crystal  space group  system  method  remark  ΔH<sub>f</sub> [eV atom⁻¹]  measured
AuGaSe<sub>2</sub>  P3m1  -  DFT (PBEsol)  -  -0.18  -
HfSi4C5  P3m1  -  PET-OMAD-S (machine-learned potential)  -  -0.13  -
TaPtSi  F-43m  -  DFT (PBEsol)  -  -0.32  -
ZrTaNb<sub>4</sub>N<sub>6</sub>  P3m1  -  PET-MAD-S 1.6 (machine-learned potential)  -  -1.43  -
ScTaO4  P21/c  -  r²SCAN+rVV10  doubtful: it includes the strain energy of another functional's geometry  -3.54  -
ordered Al<sub>0.2</sub>Ga<sub>0.8</sub>  P4/nbm  -  AM05  -  0.05  -
FeB<sub>2</sub>N<sub>3</sub>  R32  FM  DFT (PBEsol)  doubtful  -0.51  -
YMn4Al8  I4/mmm, no. 139  -  DFT (PBE)  -  -0.35  -
ZrNbSi<sub>4</sub>  Amm2  -  SevenNet-0 (machine-learned potential)  -  -0.58  -
ordered Si<sub>0.5</sub>Ge<sub>0.5</sub>  I-4m2  -  DFT (PBE)  -  0.32  -
Cu<sub>2</sub>TlSe<sub>2</sub>  I4/mmm  -  PW91  -  -0.25  formation enthalpy = -118.6 kJ/mol (298 K, EMF of cells with a Cu+ solid electrolyte)
TiSi<sub>5</sub>C<sub>6</sub>  P3m1  -  SCAN  doubtful: it includes the strain energy of another functional's geometry  -0.28  -
Co5Pt3SiGe3  P3m1  -  MACE-MPA-0 (machine-learned potential)  -  -0.24  -
Ta<sub>2</sub>In<sub>3</sub>  P4/m  -  r2SCAN meta-GGA  -  0.20  -
BaHfSi3O9  P-6c2, no. 188  -  r2SCAN meta-GGA  -  -3.37  -
SbB<sub>3</sub>N<sub>4</sub>  P-6m2  -  DFT (PBEsol)  doubtful: it includes the strain energy of another functional's geometry  1.04  -
SrAg<sub>4</sub>As<sub>2</sub>  R-3m  -  SevenNet-l3i5 (machine-learned potential)  -  -0.33  -
AgNiAl<sub>2</sub>  P-6m2  -  AM05  -  -0.27  -
Rh<sub>2</sub>CdGe<sub>3</sub>  Fmm2  -  PET-MAD-S 1.6 (machine-learned potential)  -  -0.19  -
ordered Zr<sub>0.5</sub>Ti<sub>0.5</sub>Si<sub>0.5</sub>Ge<sub>0.5</sub>  Pmm2  -  PET-OMat-S (machine-learned potential)  -  -0.54  -
ordered Sn<sub>0.5</sub>Si<sub>0.5</sub>O<sub>2</sub>  Cmmm  -  r2SCAN meta-GGA  doubtful: it includes the strain energy of another functional's geometry  -2.20  -
Pd5AuSn2  Amm2  -  revTPSS  doubtful: it includes the strain energy of another functional's geometry  -0.52  -
Zr<sub>2</sub>VNb<sub>2</sub>N<sub>5</sub>  R3m  -  r²SCAN+rVV10  doubtful: it includes the strain energy of another functional's geometry  -1.54  -
W<sub>3</sub>Mo<sub>4</sub>  R3m  -  DFT-LDA  doubtful: it includes the strain energy of another functional's geometry  0.40  -